First-principles data

r²SCAN run on Ru-Ni-Pt-Al compound RuNiPtAl2 [I4mm] (remark: doubtful: it includes the strain energy of another functional's geometry) finished: E_form = -0.34 eV/atom
MACE-MPA-0 (machine-learned potential) run on In5BN6 [Pmm2] finished: E_form = 0.07 eV/atom
MACE-MPA-0 (machine-learned potential) run on calcium ruthenium tin oxide CaRu2SnO6 [R32] finished: E_form = -1.48 eV/atom
PET-MAD-S 1.6 (machine-learned potential) run on Li-Cd-In compound LiCdIn2 [F-43m] finished: E_form = -0.13 eV/atom
LAK run on tetragonal BaPbO3 finished: E_form = -1.99 eV/atom
r²SCAN run on magnesium cadmium tin selenide Mg2CdSn5Se8 [Pm] (remark: doubtful: it includes the strain energy of another functional's geometry) finished: E_form = -0.65 eV/atom
GGA-PBE run on niobium oxide Nb2O5 [P2/m] finished: E_form = -2.60 eV/atom; vs experiment: formation enthalpy = -454 kcal/mol, or -2.812 eV/atom (high-temperature form, 298 K)
GGA-PBE run on tin hafnium oxide Sn3HfO8 [P2] (remark: doubtful: it includes the strain energy of another functional's geometry) finished: E_form = -2.06 eV/atom
LDA run on lithium germanide Li13Ge5 [P-3m1] finished: E_form = -0.43 eV/atom
GGA-PBEsol run on tungsten oxide WO3 [Pbcm] finished: E_form = -2.20 eV/atom; vs experiment: WO3 (P21/c): formation enthalpy = -842.5 kJ/mol (298 K, Kubaschewski thermochemical tables)
r²SCAN run on Na6S5O [P3] (remark: doubtful: it includes the strain energy of another functional's geometry) finished: E_form = -1.06 eV/atom
PBE+U run on lithium europium neodymium germanide Li8Eu2Nd5Ge10 [Cmmm] finished: E_form = -0.64 eV/atom
SevenNet-l3i5 (machine-learned potential) run on SnGeSeTe [Amm2] finished: E_form = -0.25 eV/atom
WC run on BaSnZr2O6 [P4/mmm] (remark: doubtful: it includes the strain energy of another functional's geometry) finished: E_form = -2.89 eV/atom
MACE-MPA-0 (machine-learned potential) run on NbWTe4, sheet finished: E_form = -0.28 eV/atom
GGA-PBEsol run on Au2SbCl [R3m] finished: E_form = 0.05 eV/atom